First-principles data

Formula, Symmetry, System, lab value, Method, Remark, Result
BCrW, Immm, "neutral Cr vacancy (V_Cr), 30-atom cell", -, HSE06 hybrid DFT, -, N(E) within ~0.4 eV of EF 0.369 states/eV per atom
In5Mg4Zn, P-1, "(001)-oriented surface, 13.5 Å film", -, HSE06 hybrid DFT, doubtful, N(E) within ~0.2 eV of EF 0.349 states/eV per atom
AlInPSb, P21/m, "neutral antisite P on the Sb sublattice (P_Sb), 32-atom cell", -, DFT-LDA, -, N(E) within ~0.4 eV of EF 0.314 states/eV per atom
HfS2Se4Sn2, -, "neutral S vacancy (V_S) in a sheet, 27-atom cell", -, HSE06 hybrid DFT, -, calculated largest eigenvalue gap in the neighborhood of the Fermi level 1.113 eV; calculated energy gap between occupied and unoccupied states 1.113 eV
WRuNiSi3, R3m, -, -, BEEF-vdW, -, calculated Eg^dir 0.398 eV
CrPS3Te, -, "substitutional Co on the Cr site (Co_Cr) in a sheet, 1 in 6", -, DFT-LDA, -, calculated largest eigenvalue gap in the neighborhood of the Fermi level 0.232 eV; calculated energy gap between occupied and unoccupied states 0.232 eV
F2NiPd, R-3m, "(11-20)-oriented surface, 7.1 Å film", -, BLYP, -, N(E) within ~0.2 eV of EF 0.890 states/eV per atom; spin polarization ratio near the Fermi energy -38.16 %; maximum spin magnetic moment on a single atom 1.507 Bohr magnetons
GePdSe4, P2/m, "free-standing 2D crystal, 1 layer", -, r²SCAN+D3(BJ), -, cleavage energy Ecl 0.34 J m-2
Ti4SiN2, Cmcm, -, -, r²SCAN+D3(BJ), -, N(E) within ~0.4 eV of EF 0.484 states/eV per atom
MoSiV2, P42/mmc, -, -, r²SCAN+SOC, -, heat of formation -0.49 eV atom⁻¹
HoSF, P4/nmm, "(100) surface, 7.5 Å film", -, SevenNet-0 (machine-learned potential), -, γ_surf 0.65 J m-2
Ca2Cu4Ga3Zn, P-4m2, "neutral antisite Cu on the Ga sublattice (Cu_Ga) (5-fold site), 30-atom cell", -, r²SCAN+D4, -, N(E) within ~0.4 eV of EF 0.447 states/eV per atom
Ga4LaNiRu2, R-3m, "(10-10)-oriented surface, 6.0 Å film", -, r²SCAN+rVV10, -, WF 3.98 eV
Co3Ag2Al, C2/m, -, -, SevenNet-0 (machine-learned potential), without LO-TO splitting, highest Γ-point phonon frequency 281 cm-1
Br2Cl2I2Rb2Te, C2/m, -, -, DSH, -, calculated energy gap 3.16 eV
CoSiZr, Pnma, "(001)-oriented surface, 17.6 Å film", -, r2SCAN meta-GGA, -, N(E) within ~0.2 eV of EF 0.752 states/eV per atom
C5Nb2Ti3, C2/m, "(100)-oriented surface, 17.8 Å film", -, r²SCAN+SOC, -, WF 3.93 eV
Al4CaMg, F-43m, "substitutional Cd on the Al site (Cd_Al), 3.12% Cd", -, r²SCAN+rVV10, -, N(E) within ~0.4 eV of EF 0.464 states/eV per atom
CaIrO3-type magnesium metagermanate, -, "substitutional Te on the Ge site (Te_Ge), 1 in 6", "undoped MgGeO3 (Pbca): optical gap 5.68 eV (polycrystal, 295 K, diffuse reflectance)", HSE06 hybrid DFT, -, calculated largest eigenvalue gap in the neighborhood of the Fermi level 2.869 eV; calculated energy gap between occupied and unoccupied states 2.869 eV
Cs2ThH2S4, P-1, -, -, r²SCAN+SOC, -, direction-averaged hole mass mh (harmonic mean) 1.153 m_0
MnRh4Ti5, P4/mmm, "(110)-oriented surface, 4.2 Å film", -, HSE06 hybrid DFT, doubtful: it includes the strain energy of another functional's geometry, γ_surf 2.24 J m-2
Al2GaTe3, C2/m, -, -, DFT (PBEsol), -, N(E) within ~0.4 eV of EF 0.352 states/eV per atom
Al2AsP, P3m1, "neutral As self-interstitial (As_i), 64-atom cell", -, TASK, doubtful, total spin moment per cell 0.123 Bohr magnetons; maximum spin magnetic moment on a single atom 0.020 Bohr magnetons
AlNZr3, Cmcm, "(110)-oriented surface, 6.4 Å film", -, DFT (PBEsol), -, γ_surf 2.21 J m-2